compound & space group & system & method & theoretical smallest direct gap [eV] & experiment \\
\hline
Ge$_2$S$_3$ & R$\bar{3}$ & ε = +2% along [0001], all other strain components zero & r2SCAN meta-GGA & 0.723 & - \\
B$_2$NP & R3m & - & HSE06 hybrid DFT & 2.280 & - \\
PbS$_4$Sn$_2$Zn & Cm & biaxially strained by -3% in the (100) plane & DFT (PBEsol) & 0.933 & - \\
3R-molybdenum ditelluride & - & - & r2SCAN+rVV10+SOC & 1.018 & MoTe2 (P63/mmc): smallest direct gap = 1.03 eV (room-temperature photoluminescence) \\